Computed values

We ran DD-r2SCANH on InNbO4 (Pnc2) (-1.2% biaxial strain in the (001) plane) and found that its calculated smallest direct gap is 5.792 eV.
When Cu$_{2}$HfS$_{3}$ (copper hafnium sulfide) (C2/m) is calculated with DFT-HSE06, the formation energy is -1.03 eV per atom.
We ran DFT-HSE06 on AuNiP (P4/nmm) and found that its calculated band gap is 0.00 eV.
We ran B3PW91 on Ag$_{2}$CdGeSeTe$_{3}$ (Cm) and found that its calculated band gap is 0.81 eV.
When Zr$_{4}$Si$_{2}$CN (P$\bar{3}$m1) is calculated with r2SCAN+SOC, the density of states within about 0.2 eV of the Fermi level is 0.364 states/eV per atom.
We ran DFT-r2SCAN on β-elemental tin (uniaxially strained by -3.6% along [100], zero transverse strain) and found that its density of states within about 0.2 eV of the Fermi level is 0.418 states/eV per atom, its mean Fermi velocity is 13.55 10⁵ m/s, its Drude plasma energy (mean over directions) is 9.184 eV, its resistivity times mean free path, ρλ (mean over directions) is 8.644 10⁻¹⁶ Ω m² and its uniaxial stress, positive in tension is -2.854 GPa.
We ran DFT (LDA) on 1T-vanadium(IV) selenide (-1% uniaxial strain parallel to [0001]) and found that its density of states within about 0.2 eV of the Fermi level is 0.752 states/eV per atom, its mean Fermi velocity is 3.221 10⁵ m/s and its largest spin moment on one atom is 0.000 μB.
When Al4TeSeS2 (R3m, no. 160) (at 4 gigapascals) is calculated with GW (G₀W₀@r2SCAN), the calculated smallest direct gap is 2.537 eV.
When Be$_{2}$Ge$_{2}$PBi$_{2}$As (P1) is calculated with DFT-r2SCAN, the mean distance from Bi to its 4 nearest neighbours is 2.628 Å.
We ran PET-OMat-S (machine-learned potential) on GaAlS$_{2}$ (gallium aluminum sulfide) (Pnma) (remark: without LO-TO splitting) and found that its highest zone-center phonon is 503 cm⁻¹.
We ran DFT-HSE06 on W$_{2}$AlGaS$_{8}$ (tungsten aluminum gallium sulfide) (Cm) and found that its calculated smallest direct gap is 1.073 eV.
We ran PET-OMat-S (machine-learned potential) on intermetallic Li$_{3}$Y$_{6}$Al$_{2}$In (Immm) and found that its shear modulus (Hill average) is 29.74 GPa, its Young's modulus (Hill average) is 73.64 GPa, its Poisson's ratio (Hill average) is 0.238, its longitudinal speed of sound in a polycrystal is 4.635 km/s, its transverse speed of sound in a polycrystal is 2.718 km/s and its elastic Debye temperature is 307.4 K.
Experiment gives unstrained Fe3Pt (Pm-3m) a volume of 14.49 Å³/atom (diffraction). We ran DFT-r2SCAN on L12 Fe3Pt (Pm-3m) (+1.2% biaxial strain in the (110) plane) and found that its volume is 13.1 Å³ per atom.
When Li$_{2}$PbGeSe$_{3}$S (Cm) is calculated with MS0, the volume is 23.7 Å³ per atom.
We ran rev-vdW-DF2 on Cs$_{3}$Ag$_{2}$Br (cesium silver bromide) (P4/mmm) (remark: without LO-TO splitting) and found that its highest zone-center phonon is 85 cm⁻¹.
We ran SevenNet-l3i5 (machine-learned potential) on BaZrN$_{2}$O$_{8}$ (P$\bar{3}$m1) and found that its formation energy is -1.30 eV per atom.
We ran WC on intermetallic HgHf$_{2}$Ti (P4/mmm) and found that its volume is 19.6 Å³ per atom.
We ran DFT-r2SCAN on 2H-YCuO2 (P63/mmc) (+1.6% biaxial strain in the (10-10) plane) and found that its volume is 15.6 Å³ per atom.
We ran BEEF-vdW on intermetallic HfScCu (P4/mmm) and found that its volume is 19.2 Å³ per atom.
We ran rev-vdW-DF2 on WReSSe$_{3}$ (Pmn2$_{1}$) and found that its volume is 20.0 Å³ per atom.
When intermetallic WMoRu (P4/nmm) is calculated with rev-vdW-DF2, the density of states within about 0.2 eV of the Fermi level is 0.736 states/eV per atom.
We ran SevenNet-l3i5 (machine-learned potential) on YSc2GaC (P4/mmm) (remark: without LO-TO splitting) and found that its highest zone-center phonon is 440 cm⁻¹.
When LaGd$_{2}$Al$_{3}$Te$_{6}$ (lanthanum gadolinium aluminum telluride) (P1) is calculated with TPSSh, the magnetic moment is 1.17 μB per atom.
We ran DFT-HSE06 on CaSiF6 (R-3, rhombohedral) and found that its electron effective mass is 0.58 electron masses.